First-principles data

[LDA] ZrTiN2 [R-3m]: volume = 10.4 Å³ per atom
[PET-OMAD-S (machine-learned potential)] orthorhombic In₃Al₂N₂Sb₃ [Imm2] (remark: without LO-TO splitting): highest zone-center phonon frequency = 469 cm⁻¹
[PBE+D3(BJ)] rhombohedral LiSbNF [R3m]: density = 4.714 g/cm³, mean distance to the nearest neighbour = 2.015 Å, lattice constant a = 3.200 Å, lattice constant c = 19.27 Å, mean distance from the Sb site to its 3 nearest neighbours = 2.141 Å
[PET-OMat-S (machine-learned potential)] rhombohedral Al₈BSi₅ [R3̄m]: formation energy = 0.26 eV per atom
[PBE+U] Ba2Cr2SiO7 [P21]: lattice constant a = 5.580 Å, lattice constant b = 8.267 Å, lattice constant c = 8.507 Å, β of the conventional cell = 91.40 °
[r²SCAN] Nb₂AlC MAX phase: density of states within about 0.2 eV of the Fermi level = 0.368 states/eV per atom
[PET-OMAD-S (machine-learned potential)] tetragonal LaPd₂Si₂ [I4/mmm]: lowest optical phonon at the zone centre (negative if imaginary) = 112.8 cm⁻¹
[PBEsol] cubic LaVO₃ [Pm3̄m] (remark: not the ground state; doubtful): largest spin moment on one atom = 0.483 μB [experimental value: LaVO3 (distorted perovskite, Pnma): ordered moment = 1.3 μB (for V, neutron scattering)]